First-principles data

[GGA-PBEsol] orthorhombic Cs2LiVS4 [No. 70], under uniaxial strain of +1.2% in the [010] direction: effective mass of electrons = 1.51 m_e
[r²SCAN] tetragonal CdTe [No. 119]: N(E) within ~0.2 eV of EF = 0.321 states/eV per atom, Fermi velocity averaged over the Fermi surface = 10.95 10⁵ m/s
[GFN1-xTB (tight binding)] tetragonal ordered Al0.5Ga0.5P [No. 115], under uniaxial strain of -1.5% in the [110] direction: average volume per atom = 21.8 Å³/atom
[PBE+D3(BJ)] InGaSe2 [R3m], +1% biaxial strain in the (0001) plane: lattice constant a = 3.935 Å, cell length c = 24.21 Å, ρ = 5.254 g/cm3, mean distance to the closest neighbouring atom = 2.580 Å, d_min(Se–first shell) = 2.528 Å, distance from Se to its farthest first-shell neighbor = 2.639 Å
[GGA-PBEsol] trigonal MoFeNi [No. 156] (remark: doubtful): total magnetic moment per atom = 0.83 μB per atom
[r²SCAN] GaTe, 2D slab: E_vac − E_VBM = 5.50 eV
[rev-vdW-DF2] cubic BaAl2 [No. 227]: average volume per atom = 26.0 Å³/atom
[PET-MAD-S 1.6 (machine-learned potential)] orthorhombic ordered TiSi0.5Ge0.5 [No. 47]: average volume per atom = 15.2 Å³/atom
[GGA-PBEsol] C15 ZrV2 [Fd-3m], +0.5% biaxial strain in the (110) plane: average volume per atom = 15.9 Å³/atom [expt.: unstrained ZrV2 (Fd-3m): volume 17.23 Å³/atom (diffraction)]
[GGA-PBEsol] WMoO6 [P4/n]: lattice constant a = 5.211 Å, cell length c = 7.940 Å, ρ = 5.789 g/cm3, mean distance to the closest neighbouring atom = 1.816 Å
[GGA-PBEsol] HfTi3Si4 [Pm]: N(E) within ~0.4 eV of EF = 0.363 states/eV per atom
[DFT-LDA] trigonal Pb5HgSe5Te [No. 156]: ΔHf = -0.27 eV/atom
[GGA-PBEsol] YInN2 [P-3m1], on the lattice of YScN2: mean distance to the closest neighbouring atom = 2.330 Å, ⟨dNN⟩ (In site, 6-fold coordination) = 2.314 Å
[SCAN] GeSn4C5 [R3m]: N(E) within ~0.2 eV of EF = 0.154 states/eV per atom
[PET-OMat-S (machine-learned potential)] hexagonal MnCoP [No. 189], biaxial ε∥ = +1.2%, (0001) plane: average volume per atom = 11.5 Å³/atom [expt.: unstrained MnCoP (Pnma): volume 11.63 Å³/atom (diffraction)]
[PET-MAD-S 1.6 (machine-learned potential)] trigonal ordered W0.5Mo0.5N [No. 156]: Voigt–Reuss–Hill shear modulus = 160.5 GPa, Young's modulus (Voigt–Reuss–Hill average) = 407.6 GPa, elastic constant C11 = 483.8 GPa, elastic constant C12 = 203.7 GPa, elastic constant C13 = 175.5 GPa, elastic constant C33 = 584.5 GPa
[GGA-PBE] rhombohedral TlInSSe [No. 160]: harmonic mean of the directional hole effective masses = 0.196 m_e, Voigt–Reuss–Hill shear modulus = 20.83 GPa, Young's modulus (Voigt–Reuss–Hill average) = 53.74 GPa, elastic constant C11 = 72.40 GPa, elastic constant C12 = 30.17 GPa
[vdW-DF] tetragonal CuSnO2 [No. 99] (remark: doubtful: it relaxed to a cell whose proportions differ from the given one's by over 8%): N(E) within ~0.2 eV of EF = 0.425 states/eV per atom, Fermi velocity averaged over the Fermi surface = 3.279 10⁵ m/s
[r²SCAN] AuSn8Sb [C222], -2.4% biaxial strain in the (001) plane, other dimensions held (remark: doubtful: the k-mesh, or the interpolation on it, may be too coarse): N(E) within ~0.2 eV of EF = 0.472 states/eV per atom
[GGA-PBE] In2GaAlO6 [Cm], +3% biaxial strain in the (001) plane, other dimensions held (remark: doubtful): harmonic mean of the directional hole effective masses = 2.182 m_e
[GGA-PBE] rock-salt HfB [Fm-3m]: N(E) within ~0.2 eV of EF = 0.559 states/eV per atom, Fermi velocity averaged over the Fermi surface = 6.720 10⁵ m/s
[EAM (force field)] beta-Ti3Au [No. 223], biaxial ε∥ = +2%, (001) plane: strain energy = 9.259 meV per atom, average in-plane stress (tensile positive) = 3.879 GPa
[GGA-PBEsol] monoclinic ordered Si0.5Ge2.5N4 [No. 6] (remark: doubtful): harmonic mean of the directional hole effective masses = 6.668 m_e
[GGA-PBEsol] orthorhombic ordered Zr0.5Ti0.5O2 [No. 30]: theoretical Eg = 3.12 eV [expt.: Zr0.5Ti0.5O2 (alloy, Pbcn): band gap 3.65 eV (diffuse reflectance at room temperature)]